Q: What does PBE give for marcasite-type FeP2 (Pnnm) (+4.5% biaxial strain in the (001) plane) (remark: without LO-TO splitting)?
A: The maximum zone-center phonon frequency (no LO-TO splitting) is 414 1/cm.

Task: estimate the PET-OMat-S (machine-learned potential) result for Cu2NiPt (C2/m).
Answer: bulk modulus K 183 GPa

As measured, unstrained InSb (F-43m) has a volume of 33.85 Å³/atom (diffraction).
Q: What does PBEsol give for indium monoantimonide (+1.6% uniaxial strain along [111])?
A: The mean atomic volume is 35 Å³ per atom.

Q: What does LDA give for YIn2N3 (C2/c) (remark: doubtful)?
A: The hole conductivity effective mass (directional harmonic mean) is 0.617 mₑ.

Q: What does PBE+D3(BJ) give for HfZrS3Se (P3m1)?
A: The bulk modulus K is 39 GPa.

Task: estimate the r2SCAN result for ordered Ge0.25Si0.75 (Cmcm) (+3% uniaxial strain along [001]).
Answer: total energy per atom referenced to zero strain 9.158 meV/atom and uniaxial stress (tension positive) 4.701 GPa

Task: estimate the PBEsol result for Ge2O6Sn (C2/c) (+0.5% biaxial strain in the (001) plane) (remark: without LO-TO splitting).
Answer: maximum zone-center phonon frequency (no LO-TO splitting) 942 1/cm

Task: estimate the PET-OMat-S (machine-learned potential) result for ordered Nb0.8Ta0.2N (C2/m).
Answer: lowest Γ-point phonon frequency excluding acoustic modes (imaginary reported as negative) 38.54 1/cm

Task: estimate the PBEsol result for HfZr (P-6m2) (-1% biaxial strain in the (0001) plane).
Answer: a 3.137 Å, unit-cell edge length c 5.103 Å, mass density 10.30 g/cc, nearest-neighbor distance averaged over all atoms 3.129 Å, minimum first-shell coordination distance d_min of Zr 3.129 Å and maximum distance from Zr to its first-shell neighbors 3.137 Å

Q: What does LDA give for N2TiW (R-3m)?
A: The mean atomic volume is 9 Å³ per atom.

Task: estimate the PBE result for ZrNbN2 (R-3m).
Answer: mean density of states in a window of roughly ±0.4 eV centred on E_F 0.370 states/eV per atom

Task: estimate the r2SCAN result for F12K4MoPt (R-3m) (remark: doubtful: it includes the strain energy of another functional's geometry).
Answer: E_form -2.6 eV/atom

Q: What does PBE+D3(BJ) give for As4Sn3 (I-43d) (remark: doubtful: it includes the strain energy of another functional's geometry)?
A: The relative total energy (P63/m phase taken as zero) is -84.86 meV/atom.

Task: estimate the BLYP result for Ba2O6TiZr (Fm-3m).
Answer: relative total energy (P4/mmm phase taken as zero) -8.58 meV/atom

Q: What does PBEsol give for Pb2GeS3 (P-3m1) (-1.2% biaxial strain in the (0001) plane)?
A: The theoretical bandgap is 0.0 eV.

Task: estimate the r2SCAN result for a 2D form of PtS4Se2Sn2.
Answer: theoretical E_g (direct) 2.080 eV